formula  symmetry  system  measured  theory  remark  result
yttrium nickel borocarbide (YNi2B2C)  I4/mmm  at 3 GPa  YNi2B2C (I4/mmm) at ambient pressure: plasma energy = 4.25 eV (reflectance and EELS), plasma energy = 4.25 eV (by reflectance and electron energy loss)  PBE  -  electronic DOS in a window of about ±0.2 eV centered on the Fermi energy 0.467 states/eV per atom; intraband plasma frequency ω_p (isotropic average) 4.560 eV; Drude plasma frequency for light polarized in the basal plane 4.777 eV; c-axis Drude plasma frequency 4.094 eV; mean ρ_0 × λ over crystal directions 10.20 10⁻¹⁶ Ω m²; basal-plane ρλ 9.324 10⁻¹⁶ Ω m²
Ba2RuTaO6  Fm-3m  -  -  LDA  -  electronic DOS in a window of about ±0.2 eV centered on the Fermi energy 0.402 states/eV per atom; spin polarization near the Fermi level -51.55 %; largest local magnetic moment (spin contribution) 0.670 Bohr magnetons
VSnS4  P-3m1  -  -  PBE  doubtful  electronic DOS in a window of about ±0.2 eV centered on the Fermi energy 0.317 states/eV per atom; spin polarization near the Fermi level 88.88 %
MnCoRh6  P4/mmm  on the lattice of MnCoPt6  -  revTPSS  -  electronic DOS in a window of about ±0.2 eV centered on the Fermi energy 1.377 states/eV per atom; spin polarization near the Fermi level 15.33 %; largest local magnetic moment (spin contribution) 3.738 Bohr magnetons
TaNb2C3  Immm  -  -  PBE  -  electronic DOS in a window of about ±0.2 eV centered on the Fermi energy 0.341 states/eV per atom
MnTe  P63/mmc  -  -  vdW-DF  doubtful  electronic DOS in a window of about ±0.2 eV centered on the Fermi energy 0.173 states/eV per atom
ZrTaNb2N4  R-3m  at 8 GPa  -  PBEsol  -  electronic DOS in a window of about ±0.2 eV centered on the Fermi energy 0.379 states/eV per atom
WMoN2  P-3m1  -  -  revPBE  -  electronic DOS in a window of about ±0.2 eV centered on the Fermi energy 0.432 states/eV per atom; Fermi-surface average of v_F 7.428 10⁵ m/s
Fe3CoMnNi  P4mm  -  -  WC  doubtful  electronic DOS in a window of about ±0.2 eV centered on the Fermi energy 1.169 states/eV per atom; spin polarization near the Fermi level 11.81 %; largest local magnetic moment (spin contribution) 2.165 Bohr magnetons
TaNbAl6  C2/m  at 8 GPa  -  r²SCAN  -  electronic DOS in a window of about ±0.2 eV centered on the Fermi energy 0.109 states/eV per atom
nickel (Ni)  Fm-3m  -  ordered moment = 0.62 μB (for Ni, neutron scattering)  PBE  -  electronic DOS in a window of about ±0.2 eV centered on the Fermi energy 1.594 states/eV per atom; Fermi-surface average of v_F 2.928 10⁵ m/s; spin polarization near the Fermi level -78.59 %; largest local magnetic moment (spin contribution) 0.650 Bohr magnetons
SnAl2  Immm  -  -  PBE+SOC  -  electronic DOS in a window of about ±0.2 eV centered on the Fermi energy 0.447 states/eV per atom; Fermi-surface average of v_F 13.95 10⁵ m/s
ZrNbTi2Si4  Pmmm  at 2.5 GPa  -  vdW-DF-cx  -  electronic DOS in a window of about ±0.2 eV centered on the Fermi energy 0.559 states/eV per atom
fcc calcium  -  at 1 GPa  -  PBEsol  -  electronic DOS in a window of about ±0.2 eV centered on the Fermi energy 1.249 states/eV per atom; Fermi-surface average of v_F 3.450 10⁵ m/s; intraband plasma frequency ω_p (isotropic average) 3.822 eV; mean ρ_0 × λ over crystal directions 12.17 10⁻¹⁶ Ω m²
CaTiO2Te  P3m1  +2.25% shear strain between [0001] and [1-100]  -  BLYP  -  electronic DOS in a window of about ±0.2 eV centered on the Fermi energy 0.232 states/eV per atom
AuPdSnBi  P3m1  on the lattice of AuCuSnBi  -  PBE  -  electronic DOS in a window of about ±0.2 eV centered on the Fermi energy 0.489 states/eV per atom
Ni3Sn2Sb2  C2/m  +1% biaxial strain in the (001) plane  -  r²SCAN  -  electronic DOS in a window of about ±0.2 eV centered on the Fermi energy 0.406 states/eV per atom; strain energy E_s 1.902 meV atom⁻¹; average in-plane normal stress (+ tensile, − compressive) 1.630 GPa
Li2Mg4CoAu  R-3m  +1.2% uniaxial strain along [0001]  -  PBE  -  electronic DOS in a window of about ±0.2 eV centered on the Fermi energy 0.530 states/eV per atom
VWC2  R-3m  on the lattice of TaWC2  -  PBEsol  -  electronic DOS in a window of about ±0.2 eV centered on the Fermi energy 0.611 states/eV per atom; Fermi-surface average of v_F 4.979 10⁵ m/s
Hf4Nb  P-3m1  at 2 GPa  -  PBEsol  -  electronic DOS in a window of about ±0.2 eV centered on the Fermi energy 0.892 states/eV per atom
PtAuSn8  C222  +2.4% biaxial strain in the (010) plane, other dimensions held  -  PBE  doubtful  electronic DOS in a window of about ±0.2 eV centered on the Fermi energy 0.457 states/eV per atom
Th2Pd  I4/mcm  -  -  PBEsol  -  electronic DOS in a window of about ±0.2 eV centered on the Fermi energy 1.113 states/eV per atom
Li3Al2  R-3m  +2.4% biaxial strain in the (11-20) plane  -  PBE  -  electronic DOS in a window of about ±0.2 eV centered on the Fermi energy 0.200 states/eV per atom; strain energy E_s 5.248 meV atom⁻¹; average in-plane normal stress (+ tensile, − compressive) 2.215 GPa
PdRuGe  P63/mmc  on the lattice of PdNiGe  -  LDA  -  electronic DOS in a window of about ±0.2 eV centered on the Fermi energy 0.706 states/eV per atom
CoNi3B2  Fmm2  +1.5% biaxial strain in the (001) plane  -  LDA  -  electronic DOS in a window of about ±0.2 eV centered on the Fermi energy 0.743 states/eV per atom; spin polarization near the Fermi level -14.98 %; largest local magnetic moment (spin contribution) 0.591 Bohr magnetons
B1 scandium arsenide  -  -  -  SCAN  -  electronic DOS in a window of about ±0.2 eV centered on the Fermi energy 0.108 states/eV per atom
Ti2CN  R-3m  -  -  LDA  -  electronic DOS in a window of about ±0.2 eV centered on the Fermi energy 0.339 states/eV per atom; Fermi-surface average of v_F 5.857 10⁵ m/s
Pd3CoB4  Pm  -  -  PBEsol  -  electronic DOS in a window of about ±0.2 eV centered on the Fermi energy 0.425 states/eV per atom
body-centered cubic ruthenium  -  -  -  r²SCAN  -  electronic DOS in a window of about ±0.2 eV centered on the Fermi energy 1.847 states/eV per atom; Fermi-surface average of v_F 3.891 10⁵ m/s
Hf2CSi  R-3m  -  -  r2SCAN+rVV10  -  electronic DOS in a window of about ±0.2 eV centered on the Fermi energy 0.343 states/eV per atom; Fermi-surface average of v_F 6.209 10⁵ m/s
ZrNbO4  P-4m2  -  -  PBEsol  -  electronic DOS in a window of about ±0.2 eV centered on the Fermi energy 0.634 states/eV per atom
Nb  Fm-3m  -  -  PBE  -  electronic DOS in a window of about ±0.2 eV centered on the Fermi energy 1.527 states/eV per atom; Fermi-surface average of v_F 4.877 10⁵ m/s